| compound | symmetry | system | observed | theory | remark | result |
|---|---|---|---|---|---|---|
| SrBaICl3 | No. 160 | - | - | r²SCAN | without LO-TO splitting | top optical phonon 189 cm-1 |
| MgAgZn | I4mm | on the lattice of MgRhZn | - | LDA | - | density of states within about 0.2 eV of the Fermi level 0.231 states/eV per atom; mean Fermi velocity 11.13 10⁵ m/s |
| Pb4CGe3 | No. 115 | +3% biaxial strain in the (001) plane, other dimensions held | - | HSEsol | - | density of states within about 0.2 eV of the Fermi level 0.234 states/eV per atom; energy relative to the unstrained cell 17.73 meV/atom; mean in-plane stress, positive in tension 3.216 GPa |
| KTlGe | P-6m2 | - | - | TASK | - | density of states within about 0.2 eV of the Fermi level 0.082 states/eV per atom |
| TiAuAg2 | I4/mmm | - | - | HISS | doubtful: it relaxed to a cell whose proportions differ from the given one's by over 8% | calculated band gap 0.00 eV |
| Zn7CdS6Se2 | No. 156 | - | - | GGA-PBEsol | - | long-wavelength refractive index (mean over directions) 2.536 |
| ScRu2GeP | I4mm | - | - | PET-MAD-S 1.6 (machine-learned potential) | - | bulk modulus 154 GPa |
| BaSrPd2As2 | P-3m1 | - | - | GGA-PBEsol | - | lowest optical phonon at the zone centre (negative if imaginary) 61.44 cm⁻¹; resistivity from phonons at 300 K (in the basal plane) 31.35 μΩ cm; electron-phonon coupling constant λ 0.697 |
| PrNiC2 | Amm2 | - | - | GGA-PBEsol | - | energy of formation -0.30 eV/atom |
| YTeBr | P4/nmm | - | - | r²SCAN | - | lowest optical phonon at the zone centre (negative if imaginary) 69.18 cm⁻¹; mean lattice thermal conductivity at 300 K 1.757 W/(m K); lattice thermal conductivity across the c axis at 300 K 1.936 W/(m K); mean lattice thermal conductivity at 300 K with a single isotope of each element 1.764 W/(m K) |
| VOs | Pm-3m | - | - | HSE | - | energy of formation -0.34 eV/atom |
| InPS4 | No. 82 | - | volume 23.87 Å³/atom (diffraction) | LDA | - | volume 22.5 Å³/atom |
| Al2AsP | No. 21 | - | - | GGA-PBEsol | without LO-TO splitting | top optical phonon 429 cm-1 |
| AlBP2 | No. 160 | at 3 GPa | - | PBEsol on HSE06 bands + spin-orbit coupling | doubtful | electron mobility at 300 K (mean over directions) 552.3 cm²/(V s); electron mobility at 300 K (in the basal plane) 474.7 cm²/(V s); electron mobility at 300 K (along c) 707.6 cm²/(V s); hole mobility at 300 K (mean over directions) 332.1 cm²/(V s); hole mobility at 300 K (in the basal plane) 445.7 cm²/(V s); hole mobility at 300 K (along c) 104.8 cm²/(V s) |
| SnCdBeSiP4 | No. 82 | - | - | r²SCAN | - | lowest optical phonon at the zone centre (negative if imaginary) 95.39 cm⁻¹; mean electronic relative permittivity 9.799; long-wavelength refractive index (mean over directions) 3.130 |
| TiVGe | I4/mmm | - | - | r²SCAN | without LO-TO splitting | top optical phonon 322 cm-1 |
| Ni3Si | Pm-3m | +6.75% shear strain between [110] and [001] | - | GFN1-xTB (tight binding) | without LO-TO splitting | top optical phonon 173 cm-1 |
| MgAl2O4 | Cmcm | +2.25% uniaxial strain along [100], other dimensions held | unstrained MgAl2O4 (Fd-3m): electronic permittivity 3 (from n squared), refractive index 1.72 (mean index) | GGA-PBEsol | - | lowest optical phonon at the zone centre (negative if imaginary) 102.1 cm⁻¹; mean electronic relative permittivity 3.364; long-wavelength refractive index (mean over directions) 1.834 |
| ScFeF6 | No. 148 | - | - | HSE | doubtful | energy of formation -3.45 eV/atom |
| GaLaSe2 | No. 31 | - | - | r²SCAN | - | lowest optical phonon at the zone centre (negative if imaginary) 46.39 cm⁻¹ |
| NaRhSe2 | R3m | - | - | GGA-PBEsol | - | calculated smallest direct gap 0.596 eV |
| MgCN2 | No. 166 | at 12 GPa | - | LDA | - | hole mass (harmonic mean over directions) 1.166 m_e |
| Al2In2SbAs3 | No. 115 | -0.75% uniaxial strain along [001] | - | HSE | - | mean transverse strain 0.252 % |
| CsZnInBr5Cl | P1 | - | - | PET-OMAD-S (machine-learned potential) | - | bulk modulus 15 GPa |